Computed values

Ir$_4$Ni (0001) surface (space group R$\bar{3}$m), 10.7 Å slab; HSE06; average DOS within approximately ±0.2 eV of the Fermi level: 0.804 states/eV per atom
HP2-SiS$_2$ (space group P2$_1$/c), bismuth dopant on a silicon site (site 1 of 3), 1/12 substitution; PBEsol; calculated largest spacing between adjacent energy levels near the Fermi level: 1.436 eV; calculated energy of the lowest unoccupied state relative to the highest occupied state: 0.000 eV
Ir$_2$In$_5$ (001) surface (space group C2/c), 7.6 Å slab; r2SCAN+SOC; vacuum work function: 4.2 eV
Mg$_2$SiO$_4$ (space group P$\bar{3}$m1); r2SCAN+D3(BJ); atomic volume: 10 Å^3/atom; vs measured: Mg2SiO4 (Pnma): volume = 10.34 Å³/atom (diffraction)